Computed values

According to EAM (force field), monoclinic CuAg$_5$Al$_9$ (C2) (remark: doubtful: it relaxed to a cell whose proportions differ from the given one's by over 8%) has a bulk modulus of 107 GPa.

At the PET-MAD-S 1.6 (machine-learned potential) level, triclinic CuAgAl$_2$S$_3$Te (P1) shows a bulk modulus of 63 GPa.

At the PET-MAD-S 1.6 (machine-learned potential) level, monoclinic ZnInSiN$_3$ (Cc) shows a bulk modulus of 176 GPa.

According to MACE-MPA-0 (machine-learned potential), monoclinic bismuth niobate (C2/c) has a bulk modulus of 129 GPa.

At the DFT-PBEsol level, monoclinic Nb$_4$Ru (C2/m) shows a bulk modulus of 210 GPa.

According to DFT-PBEsol, Rb3RhF6 (P-3m1) has a bulk modulus of 13 GPa.

According to PET-MAD-S 1.6 (machine-learned potential), BaSrZn4AlSn3 (I212121) has a bulk modulus of 51 GPa.

At the rVV10 level, monoclinic MnPtSe$_4$ (C2/m) (remark: not the ground state) shows a bulk modulus of 45 GPa.

Measurements on FeN2 (Pnnm) find a bulk modulus of 344 GPa (powder X-ray diffraction in a diamond anvil cell). According to MACE-MPA-0 (machine-learned potential), orthorhombic iron dinitride (Pnnm) (remark: doubtful: it relaxed to a cell whose proportions differ from the given one's by over 8%) has a bulk modulus of 241 GPa.

At the rVV10 level, monoclinic Ge$_3$Cl$_8$ (P2$_1$/c) shows a bulk modulus of 20 GPa.

At the DFT-PBEsol level, Ca2AuGa (Fm-3m) shows a bulk modulus of 50 GPa.

According to DFT-PBEsol, rhombohedral TiNb$_3$CN$_3$ (R3m) has a bulk modulus of 308 GPa.

According to PET-OMat-S (machine-learned potential), tetragonal CaCo$_2$Sn$_2$ (I4/mmm) has a bulk modulus of 73 GPa.

According to SevenNet-0+D3(BJ) (machine-learned potential), monoclinic Ti$_3$NiPt$_3$Bi$_4$ (Cm) has a bulk modulus of 111 GPa.

At the PET-OMat-S (machine-learned potential) level, CdIn2SnAsP3 (Cm) shows a bulk modulus of 54 GPa.

According to PET-OMat-S+D3(BJ) (machine-learned potential), monoclinic Sn$_2$TeSe$_6$ (C2/m) has a bulk modulus of 35 GPa.

At the MACE-MPA-0 (machine-learned potential) level, triclinic ZnCdMnNbO$_6$ (P1) shows a bulk modulus of 131 GPa.

According to DFT-PBEsol, NiZnGa (P42/mmc) has a bulk modulus of 120 GPa.

According to PET-OMAD-S (machine-learned potential), rhombohedral PtPd$_3$Bi$_8$ (R$\bar{3}$) has a bulk modulus of 80 GPa.

According to PET-OMat-S (machine-learned potential), tetragonal BaMg$_6$Ag$_2$ (P4/mmm) has a bulk modulus of 33 GPa.

At the SevenNet-0 (machine-learned potential) level, orthorhombic Ti$_6$AlInO$_2$ (Amm2) shows a bulk modulus of 123 GPa.

At the DFT-PBEsol level, HfTa4Nb5 (P4/mmm) shows a bulk modulus of 180 GPa.

According to DFT-PBEsol, orthorhombic Sr$_2$Bi$_3$ (Immm) has a bulk modulus of 38 GPa.

At the PET-OMAD-S (machine-learned potential) level, La4AgAuSi4 (Cm) shows a bulk modulus of 70 GPa.

At the MACE-MPA-0 (machine-learned potential) level, monoclinic Ca$_2$AgGaN (P2$_1$/m) shows a bulk modulus of 42 GPa.

According to MACE-MPA-0 (machine-learned potential), triclinic Fe$_4$Sb$_4$Se$_3$S (P1) has a bulk modulus of 114 GPa.

In experiments on Sb2Te3 (R-3m), the bulk modulus is 40 GPa (equation of state with B' = 4.0). According to DFT-PBEsol, orthorhombic antimony telluride (Fdd2) has a bulk modulus of 24 GPa.

At the DFT-PBEsol level, WRu6Al5 (Cmmm) shows a bulk modulus of 240 GPa.

According to MACE-MPA-0 (machine-learned potential), orthorhombic Ti$_2$VPt (Ama2) has a bulk modulus of 168 GPa.

According to EAM (force field), tetragonal TaTiWMo$_5$ (P4$_2$/mmc) has a bulk modulus of 245 GPa.

At the PET-OMAD-S (machine-learned potential) level, tetragonal WS$_2$O (P4/mmm) shows a bulk modulus of 136 GPa.

At the MACE-MPA-0 (machine-learned potential) level, hexagonal Mn$_3$Co$_2$Ge$_3$ (P6$_3$/mcm) shows a bulk modulus of 116 GPa.